First-principles data

Formula, Symmetry, System, measured, Method, Formation energy from the elements [eV atom⁻¹]
LiNi4Zn8, I4/mmm, -, -, r²SCAN, -0.23
Hf8CN4, R-3m, -, -, r²SCAN, -1.36
gadolinium molybdate, P-421m, -, -, r²SCAN, -2.69
TaSiAs, P4/nmm, -, -, r²SCAN, -0.54
NASICON-type AgHf2(PO4)3, -, -, -, r²SCAN, -2.78
Nb4AlC3 MAX phase, -, -, -, r²SCAN, -0.65
ScZrN2, R-3m, -, -, r²SCAN, -2.10
Nb5Al, C2/m, -, -, r²SCAN, -0.09
Zn2Sn2As3N, C2, -, -, r²SCAN, -0.13
Hf3Rh2C2, I4/mmm, -, -, r²SCAN, -0.97
rock-salt lanthanum nitride, Fm-3m, -, "formation enthalpy -72 kcal/mol, or -1.56 eV/atom (298 K)", r²SCAN, -1.52
LaMg6Ge2, P4/mmm, -, -, r²SCAN, -0.34
CaGa4O7, C2/c, -, -, r²SCAN, -2.31
CrGe2, I4/mmm, no spin, -, r²SCAN, 0.21
PbRe2O6, R-3m, -, -, r²SCAN, -1.63
lime (calcium oxide), -, -, formation enthalpy -635.09 kJ/mol, r²SCAN, -3.22
AlSiCN, P3m1, -, -, r²SCAN, -0.93
ScZr, P-6m2, -, -, r²SCAN, 0.03
LuNiBC, P4/nmm, -, -, r²SCAN+rVV10, -0.66
D019 ZrNi3, P63/mmc, -, -, r²SCAN, -0.44
orthorhombic ZnSnN2, Pna21, -, -, r²SCAN, -0.09
Nb12Sn3Sb, Pmmm, -, -, r²SCAN, -0.26
sodium cyanate, R3m, -, "formation enthalpy -405 kJ/mol (298.15 K, critically evaluated thermochemical data)", r²SCAN, -1.04
Na3Sn, I4/mmm, -, -, r²SCAN, -0.19
MnNi2, I41/amd, -, -, r²SCAN, -0.19
Ga2Si2O7, C2/c, -, -, r²SCAN, -2.57
Mn4FeGa3, P-31m, -, -, r²SCAN, -0.18
SrHfO3, Pnma, -, "formation enthalpy -1784 kJ/mol (298 K, Kubaschewski's thermochemical tables)", r²SCAN, -3.65
Y4C5, Pbam, -, -, r²SCAN+rVV10, -0.49
hexagonal cadmium telluride, -, -, "CdTe (F-43m): formation enthalpy -92.5 kJ/mol (single crystal, 298 K)", r²SCAN+rVV10, -0.51
LaCuSb2, P4/nmm, -, -, r²SCAN+rVV10, -0.84
InGa4As4P, R3m, -, -, r²SCAN+rVV10, -0.42